Computed values

Task: estimate the HSEsol result for O incorporated on the F sublattice in cubic ZnZrF6 (16.7% O-doped).
Answer: calculated largest spacing between adjacent energy levels near the Fermi level 5.670 eV, calculated energy separation between the highest filled and lowest empty states 0.000 eV, cell spin magnetic moment 1 Bohr magnetons and largest local spin magnetic moment μ_spin 0.794 Bohr magnetons

Q: What does HSE06@PBE give for MgGe2O5 [Pc]?
A: The calculated largest spacing between adjacent energy levels near the Fermi level is 3.547 eV and the calculated energy separation between the highest filled and lowest empty states is 3.547 eV.

Task: estimate the HSE06 hybrid DFT result for Cs2BiSbO4 [C2].
Answer: calculated largest spacing between adjacent energy levels near the Fermi level 3.264 eV and calculated energy separation between the highest filled and lowest empty states 3.264 eV

Q: What does HSE06 hybrid DFT give for a neutral Se vacancy in a sheet of HfSe2 (under +1% of biaxial strain in its plane, 36-atom cell)?
A: The calculated largest spacing between adjacent energy levels near the Fermi level is 1.379 eV, the calculated energy separation between the highest filled and lowest empty states is 0.131 eV and the largest local spin magnetic moment μ_spin is 0.000 Bohr magnetons.

Q: What does HSE06@PBE give for a neutral O monovacancy in scheelite-type AgReO4 (24-atom host supercell)?
A: The calculated largest spacing between adjacent energy levels near the Fermi level is 2.676 eV and the calculated energy separation between the highest filled and lowest empty states is 2.676 eV.

Task: estimate the PBE+D4 result for neutral interstitial O in Se [P3121] (27-atom host supercell).
Answer: calculated largest spacing between adjacent energy levels near the Fermi level 0.443 eV and calculated energy separation between the highest filled and lowest empty states 0.443 eV
In the lab, undoped Se (P3121) shows a band gap of 1.89 eV (300 K).

Task: estimate the DFT-LDA result for BiSeI [Pnma].
Answer: calculated largest spacing between adjacent energy levels near the Fermi level 1.318 eV and calculated energy separation between the highest filled and lowest empty states 1.318 eV
Measurements on BiSeI (Pnma) find a band gap of 1.32 eV (SbSI type).

Q: What does HSE06 hybrid DFT give for K2PdC2 [P-3m1]?
A: The calculated largest spacing between adjacent energy levels near the Fermi level is 2.279 eV and the calculated energy separation between the highest filled and lowest empty states is 2.279 eV.
Experiment gives it an optical gap of 2.55 eV (at the absorption edge's inflection point, at an unstated temperature, by diffuse reflectance, on a powder).